According to PET-OMat-S (machine-learned potential), Ba3GeO5 (space group I4/mcm, #140) ((001) biaxial strain, ε = +1%) has a volume per atom of 18.2 A^3/atom.
At the optB86b-vdW level, 2H-metallic silver (remark: without LO-TO splitting) shows a top zone-centre optical mode of 171 cm^-1.
According to HSE06@PBE, anti-K2NiF4-type Ca4As2O has a calculated Eg^dir of 2.373 eV.
According to TPSS, ZrMoN2 (space group R-3m, #166) (under 5 GPa pressure) has a calculated Eg of 0.00 eV.
At the PET-OMAD-S (machine-learned potential) level, titanium monosilicide (space group Cmmm, #65) (-1% [001] uniaxial strain) shows a lowest zone-centre optic mode frequency (negative when imaginary) of 188.6 cm^-1.
According to LDA, HfZr2S6 (space group P-3m1, #164) ((0001) biaxial strain, ε = -1.5%) has an elastic strain energy of 7.373 meV per atom and a mean biaxial stress (tension positive) of -4.198 GPa.
According to LDA, ordered MoS0.5Se1.5 (space group P3m1, #156) has a calculated Eg of 0.60 eV.
According to r²SCAN, MnCo2NiB4 (space group Pm, #6) has a density of states within about 0.2 eV of the Fermi energy of 0.297 states/eV per atom, a DOS spin polarization near EF of -45.02 % and a maximum atom-resolved spin moment of 1.688 μ_B.
At the PBEsol level, L12 ScGa3 (space group Pm-3m) shows a lowest zone-centre optic mode frequency (negative when imaginary) of 133.1 cm^-1.
According to LDA, In4P2AsSb (space group Cm) has a volume per atom of 27.8 A^3/atom.
According to PBE, EuReSbBi (space group I4/mmm, #139) has a net spin moment of 1.66 μ_B/atom.
According to LDA, fergusonite yttrium orthotantalate (space group C2/c, #15) (remark: doubtful: it includes the strain energy of another functional's geometry) has an E_f of -3.65 eV atom⁻¹. Measurements on YTaO4 (C2/c) find a formation enthalpy of -2067 kJ/mol, or -3.571 eV/atom (powder, 298 K, oxide melt solution calorimetry).
At the PBE level, SnSi3 (space group P-4m2) shows a θD^el of 417.7 K.
At the GLLB-SC level, cubic strontium tin oxide shows a calculated Eg of 3.16 eV. In the lab, SrSnO3 (orthorhombic, Pnma) shows an optical gap of 3.88 eV (powder, UV-Vis reflectance).
At the PBEsol level, cubic cadmium(II) telluride (under 2 GPa pressure) (remark: doubtful) shows a mean high-frequency relative permittivity of 9.086. As measured, CdTe (F-43m) at ambient pressure has an electronic permittivity of 7.21.
According to r2SCAN+rVV10, Ba2TiSnO6 (space group P4/mmm, #123) has a volume per atom of 13.4 A^3/atom.